Volume, by material and method

### CrNb2Se4 (C2/m)
| source | value | notes |
|---|---|---|
| r2SCAN+rVV10 | 19.6 Å³/atom | calculated |
| DFT (r2SCAN) | 19.91 Å³/atom | calculated |
| DFT-PBE | 19.76 Å³/atom | calculated |
| lab | 19.17 Å³/atom | diffraction |

### Fe(TeO3)F (P21/c)
| source | value | notes |
|---|---|---|
| r2SCAN+rVV10 | 13.1 Å³/atom | calculated |
| PBE+U | 13.87 Å³/atom | calculated |
| r2SCAN+U | 13.46 Å³/atom | calculated |
| lab | 13.11 Å³/atom | 293 K, diffraction |

### C14H10BrN3O3 (P1)
| source | value | notes |
|---|---|---|
| r2SCAN+rVV10 | 10.49 Å³/atom | calculated |
| lab | 11.27 Å³/atom | 298 K, diffraction |

### BaNd2ZnO5 (I4/mcm)
| source | value | notes |
|---|---|---|
| DFT-PBE | 15.06 Å³/atom | calculated |
| DFT (r2SCAN) | 14.72 Å³/atom | calculated |
| hybrid DFT (HSE06) | 14.68 Å³/atom | calculated |
| lab | 14.72 Å³/atom | diffraction |

### Tb2O(SeO3)2 (P42/ncm)
| source | value | notes |
|---|---|---|
| DFT (r2SCAN) | 13.32 Å³/atom | calculated |
| lab | 13.43 Å³/atom | diffraction |

### Sr6(BP4O16)(PO4) (I-4c2)
| source | value | notes |
|---|---|---|
| DFT (r2SCAN) | 14.23 Å³/atom | calculated |
| lab | 14.22 Å³/atom | 298 K, diffraction |

### CaCuAs2O7 (P21/c)
| source | value | notes |
|---|---|---|
| DFT (r2SCAN) | 12.82 Å³/atom | calculated |
| DFT-PBEsol | 12.77 Å³/atom | calculated |
| r2SCAN+U | 12.84 Å³/atom | calculated |
| lab | 12.97 Å³/atom | diffraction |

### KPbCr2F9 (Pnma)
| source | value | notes |
|---|---|---|
| r2SCAN+U | 14.23 Å³/atom | calculated |
| lab | 14.23 Å³/atom | 293 K, diffraction |

### HgS (P3221)
| source | value | notes |
|---|---|---|
| DFT-PBE | 28.08 Å³/atom | calculated |
| PET-OMAD-S (machine-learned potential) | 23.22 Å³/atom | calculated |
| PET-OMat-S (machine-learned potential) | 27.76 Å³/atom | calculated |
| lab | 23.55 Å³/atom | diffraction |

### C9H9ClO3 (P21)
| source | value | notes |
|---|---|---|
| rVV10 | 9.916 Å³/atom | calculated |
| r2SCAN+D3(BJ) | 9.918 Å³/atom | calculated |
| r2SCAN+rVV10 | 9.78 Å³/atom | calculated |
| lab | 10.29 Å³/atom | 122 K, diffraction |

### GaTeCl (Pnnm)
| source | value | notes |
|---|---|---|
| DFT (r2SCAN) | 30.18 Å³/atom | calculated |
| r2SCAN+D3(BJ) | 28.76 Å³/atom | calculated |
| DFT-PBE | 33.12 Å³/atom | calculated |
| lab | 28.80 Å³/atom | diffraction |

### K6U5V2O23 (P21/c)
| source | value | notes |
|---|---|---|
| DFT (r2SCAN) | 16.95 Å³/atom | calculated |
| lab | 16.65 Å³/atom | diffraction |

### OsC4O4Cl2 (P42/mnm)
| source | value | notes |
|---|---|---|
| r2SCAN+rVV10 | 17.11 Å³/atom | calculated |
| lab | 17.81 Å³/atom | diffraction |

### B2 TiPd (Pm-3m)
| source | value | notes |
|---|---|---|
| DFT (r2SCAN) | 15.75 Å³/atom | calculated |
| DFT-PBEsol | 15.36 Å³/atom | calculated |
| DFT-PBE | 16.01 Å³/atom | calculated |
| lab | 16.08 Å³/atom | diffraction |

### K5Mo4O14F (C2/c)
| source | value | notes |
|---|---|---|
| DFT (r2SCAN) | 16.6 Å³/atom | calculated |
| lab | 16.63 Å³/atom | 293 K, diffraction |

### SmTl (Pm-3m)
| source | value | notes |
|---|---|---|
| DFT-PBEsol | 29.07 Å³/atom | calculated |
| DFT-PBE | 28.8 Å³/atom | calculated |
| PET-OMat-S (machine-learned potential) | 28.85 Å³/atom | calculated |
| lab | 28.09 Å³/atom | diffraction |